First-principles data

## ScGa2AlO6 (R-3), R-3 ordering, 0% unlike pairs
SevenNet-0 (machine-learned potential) results
volume: 10.2 Å3/atom

## pyrite-type PtSb2
LDA results
volume: 22.1 Å3/atom
experiment: volume = 22.28 Å³/atom (diffraction)

## Gd2AuAs4 (P-4m2)
PBEsol results
volume: 21.4 Å3/atom

## NaAgO (I4/mmm), relaxed from I-4m2
WC results
volume: 17.1 Å3/atom
experiment: volume = 17.43 Å³/atom (diffraction)

## Sn2GeSiO8 (C2)
RPBE results
volume: 17.2 Å3/atom

## Ge7Si5 (P3m1), (10-10)-plane biaxial strain: -3%
Tersoff (force field) results
volume: 20.6 Å3/atom

## LaIn3 (Pm-3m)
PBEsol results
volume: 26.0 Å3/atom

## HfTaCSi (P4/mmm)
PBE results
volume: 15.0 Å3/atom

## zinc-blende CdTe, under uniaxial strain of +1.2% in the [110] direction
bond-order (force field) results
volume: 34.2 Å3/atom
experiment: unstrained CdTe (F-43m): volume = 34.01 Å³/atom (diffraction)

## ZrCu2Cd (Fm-3m)
MS2 results
volume: 15.7 Å3/atom

## Zn3P2 (Pn-3m)
PET-OMat-S (machine-learned potential) results
volume: 18.7 Å3/atom
experiment: Zn3P2 (P42/nmc): volume = 18.59 Å³/atom (diffraction)

## BaPbZr2O6 (I4mm)
MACE-MPA-0 (machine-learned potential) results
volume: 15.3 Å3/atom

## MoP2 (C2/m), (001)-plane biaxial strain: +1.5%
PET-OMAD-S (machine-learned potential) results
volume: 14.6 Å3/atom

## Nb2O5 (Pbam), at 10 GPa
PET-MAD-S 1.6 (machine-learned potential) results
volume: 11.7 Å3/atom
experiment: Nb2O5 (C2/c) at ambient pressure: volume = 11.91 Å³/atom (diffraction)

## CdVBi2 (R-3m)
PBEsol results
volume: 24.0 Å3/atom

## WP2 (C2/m)
PBEsol results
volume: 14.4 Å3/atom
experiment: volume = 14.60 Å³/atom (diffraction)

## SnHfO2S (P4/mmm), 4 GPa
PBEsol results
volume: 16.3 Å3/atom

## PbV2O6 (C2/m), (001)-plane biaxial strain: +1%
rev-vdW-DF2 results
volume: 14.5 Å3/atom

## CuTaO3 (Cmcm)
MACE-MPA-0 (machine-learned potential) results
remark: doubtful: it relaxed to a cell whose proportions differ from the given one's by over 8%
volume: 16.8 Å3/atom

## ordered Hf0.5Ti0.5N (C2/m), C2/m ordering
PBEsol results
volume: 10.4 Å3/atom

## Pb2ZrTiO6 (P4/mmm)
SevenNet-l3i5 (machine-learned potential) results
volume: 13.7 Å3/atom

## rock-salt InN (Fm-3m)
optB86b-vdW results
volume: 12.8 Å3/atom
experiment: InN (P63mc): volume = 15.39 Å³/atom (diffraction)

## In2GaP3 (I-4m2)
PET-MAD-S 1.6 (machine-learned potential) results
volume: 23.8 Å3/atom

## HfNbO4 (R-3m)
PBE results
volume: 10.8 Å3/atom